Simulation summary

compound; symmetry; system; theory; theoretical band gap [eV]; observed
Mo2Al3; I4/mmm; -; LDA (VWN); 0.00; -
CaNi2Si2; I4/mmm; -; PBEsol; 0.00; -
TiSiRu2; P4/mmm; -; PBEsol; 0.00; TiSiRu2 (Fm-3m): band gap 0.24 eV (polycrystal)
ScGaN2; R-3m; on the lattice of ScInN2; r2SCAN; 1.17; -